Crystal  Space group  Case  Theory  Result  experimental value
Hg3Sb2OF6  C2  -  an independent-particle absorption spectrum (r2SCAN, shifted to HSE06's gap)  birefringence Δn at 589 nm 0.715; index of refraction at 589 nm 2.06; computed optical absorption edge minus bandgap 0.04 eV  -
monoclinic Cs2(NO3)Cl  Cm, no. 8  -  at 0 K, r2SCAN  max. clamped EO coefficient rij 4.45 pm/V; maximum clamped electro-optic figure of merit n³r 18.2 pm/V; maximum clamped EO figure of merit n³r/εr (εr in the field direction) 2.65 pm/V  -
rhombohedral PbInBr3  R3c, no. 161  -  r2SCAN  mean atomic volume 38.6 Å³ per atom  -
tetragonal Tl2BaI4  I4/mmm, no. 139  -  r2SCAN+rVV10  mean atomic volume 40.9 Å³ per atom  -
tetragonal Na2SrGeO4  I-42m, no. 121  -  r2SCAN  ΔHf -2.22 eV/atom  -
Ba2NF  P-3m1  -  r2SCAN+rVV10  ΔHf -2.03 eV/atom  -
CuAlBr2Cl2  C2  -  HSE06  computed Eg 4.38 eV  CuAlBr2Cl2 (alloy, P-42c): optical gap = 4.39 eV (diffuse reflectance onset)
tetragonal RaGaReN4  I-4, no. 82  -  PBEsol  ΔHf -0.47 eV/atom  -
tetragonal ThNCl  P4/nmm, no. 129  start: r²SCAN  G0W0 from r2SCAN  smallest direct energy gap from single-shot GW with r²SCAN orbitals and eigenvalues 4.55 eV; minimum direct gap minus fundamental gap from G0W0 on top of r2SCAN 0.47 eV  -
orthorhombic Li13Cu4Cl9  Cmmm, no. 65  wavelength: 729, thickness: 10  r2SCAN  minimum principal-axis plasma energy ħω_p,min 0.00 eV; median-to-maximum ratio of the plasma frequencies along the three principal axes 0.83; optical transmission window width above the lowest-energy plasmon 0.14 eV; reflectance (729 nm) 39 %; plasmonic FOM (−Re ε/Im ε) at 729 nm 0.00; lightness L* 62  -
orthorhombic CsKWO4  Cmcm, no. 63  -  r2SCAN  computed smallest valence-to-conduction band separation at the same k-point 5.15 eV  -
monoclinic Si2P4O3F2  P21, no. 4  -  r2SCAN+rVV10  ΔHf -2.00 eV/atom  -